Crystal	Symmetry	Method	B_0 [GPa]	observed
Hf2TcIn	Fm-3m	r²SCAN+rVV10	158	-
hexagonal GdNi2Sn	P63/mmc, hexagonal	r2SCAN meta-GGA	100	-
monoclinic BaPt2P3	P21/c, monoclinic	r2SCAN meta-GGA	96	-
tetragonal Ag3Cd2In3Se8	P-4, tetragonal	r²SCAN+rVV10	54	-
DyHf4N6	C2/m	r2SCAN meta-GGA	209	-
tetragonal Hg2GeSiP4	I-4, tetragonal	r2SCAN meta-GGA	80	-
ferberite (FeWO4)	P2/c	r2SCAN meta-GGA	162	bulk modulus = 136 GPa (powder, high-pressure XRD to 20 GPa)
tetragonal Nb3Sb3Te4	I-42m, tetragonal	r²SCAN+rVV10	102	-
orthorhombic LaSn5	Pmma, orthorhombic	r²SCAN+rVV10	55	-
rhombohedral CaGeF6	R-3, rhombohedral	r²SCAN+rVV10	23	-
monoclinic Ag2HgGeSe2S2	Pc, monoclinic	r2SCAN meta-GGA	49	-
rhombohedral Hf3Fe8Al	R3m, rhombohedral	r2SCAN meta-GGA	156	-
monoclinic Ba2P2Se6	P21/c, monoclinic	r2SCAN meta-GGA	25	-
CdAu2F8	P4/mcc	r2SCAN meta-GGA	26	-
tetragonal Ca2Zn3Ga5	P-4m2, tetragonal	r²SCAN+rVV10	69	-
triclinic PrBi7Ti6O24	P1, triclinic	r2SCAN meta-GGA	89	-